crystal  space group  case  measured  functional  remark  result
vacancy-ordered double perovskite cesium hexabromoplatinate  No. 225  (110) face, 15.0 Å film  bulk Cs2PtBr6 (Fm-3m): optical gap = 1.88 eV (powder)  BLYP  -  computed E_gap 1.3 eV
Ga2AlAs3  No. 9  -  -  MS2  -  conduction-band effective mass 0.17 m_0
Cu3TaTe3Se  No. 160  -  -  r2SCAN  doubtful: it includes the strain energy of another functional's geometry  ΔH_mix relative to Cu3TaTe4 (P-43m) and Cu3TaSe4 (P-43m) 1.483 meV per atom
BST50  No. 107  -  Ba0.5Sr0.5TiO3 (alloy, Pm-3m): optical gap = 3.2 eV (film, spin-coated at 8000 rpm on Si(100), annealed 850 C, reflectance Tauc plot)  PBE  -  computed maximum bandgap in the neighbourhood of the Fermi energy 1.863 eV; computed energy separation between the highest filled and lowest empty states 1.863 eV
BiSbSeTe2  No. 160  free-standing 2D crystal, 2 layers  -  PBE+D3(BJ)  doubtful  VBM depth below vacuum 5.0 eV
B3P2Sb  No. 156  (11-20) face, 10.2 Å film  -  LDA  -  work function Φ 4.8 eV
SnSi4C5  No. 160  neutral Si vacancy (VSi) (site 1 of 4), 30-atom cell  -  PBE+D3  -  total spin moment ms of the cell 0.002 Bohr magnetons; maximum local spin moment 0.001 Bohr magnetons
tetragonal strontium titanate  No. 140  (100) face, 11.1 Å film  -  MACE-MPA-0 (machine-learned potential)  -  E_surf 0.9 J m-2
monoclinic hafnium oxide  -  (010) face, 10.4 Å film  -  PBE  -  average nearest-neighbor distance 2.040 Å; z_max − z_min of the slab's atomic positions 9.396 Å; shortest nearest-neighbor distance 1.925 Å
ZnGeAsP  No. 24  -  -  PBEsol  -  Voigt–Reuss–Hill shear modulus 45.06 GPa; Young's modulus (Voigt–Reuss–Hill average) 113.0 GPa; isotropic Poisson ratio (VRH) 0.254; longitudinal sound speed in the polycrystalline material 5.327 km s⁻¹; transverse elastic wave velocity in the polycrystal 3.060 km s⁻¹; θD from elastic constants 366.5 K
Cd2ZnSTe2  Cm  (010) surface, 6.6 Å film  -  PBE  -  E_vac − E_CBM 3.9 eV
Zr2CSi  No. 26  neutral Si vacancy (VSi), 32-atom cell  -  PBEsol  -  density of states within about 0.4 eV of the Fermi energy 0.396 states/eV per atom